Calculated properties

O<sub>11</sub>SrTi<sub>5</sub> [Pnma, #62] / r²SCAN / mean atomic volume: 12.1 Å^3/atom
hydrogen bromide phase III / optB86b-vdW / mean atomic volume: 21.8 Å^3/atom [observed: volume = 23.36 Å³/atom (diffraction)]
O<sub>8</sub>Sn<sub>3</sub>Sr<sub>2</sub> [P6<sub>3</sub>mc, #186] / r²SCAN / mean atomic volume: 15.5 Å^3/atom
Ga<sub>2</sub>La<sub>2</sub>Pb<sub>3</sub> [C2/m, #12] / r²SCAN / mean atomic volume: 28.9 Å^3/atom
F<sub>7</sub>LiV<sub>2</sub> [C2/c, #15] / r²SCAN / mean atomic volume: 11.2 Å^3/atom
epsilon-cobalt monosilicide / r²SCAN-L / mean atomic volume: 10.7 Å^3/atom
iron chromium sulfide [C2/m, #12] / r²SCAN / mean atomic volume: 16.9 Å^3/atom [observed: FeCr2S4 (Fd-3m): volume = 17.83 Å³/atom (diffraction)]
As<sub>3</sub>In<sub>5</sub>SnTe [P1, #1] / r²SCAN+rVV10 / mean atomic volume: 31.0 Å^3/atom
Gd<sub>2</sub>Mo<sub>4</sub>O<sub>15</sub> [P-1, #2] / r²SCAN / mean atomic volume: 15.2 Å^3/atom [observed: volume = 15.09 Å³/atom (296 K, diffraction)]
CaN<sub>2</sub>Th [R-3m, #166] / r²SCANh / mean atomic volume: 16.8 Å^3/atom
SrAuAs [P63/mmc] / r²SCAN / mean atomic volume: 24.8 Å^3/atom
NbAu3 [P4/mmm] / r²SCAN+rVV10 / mean atomic volume: 17.2 Å^3/atom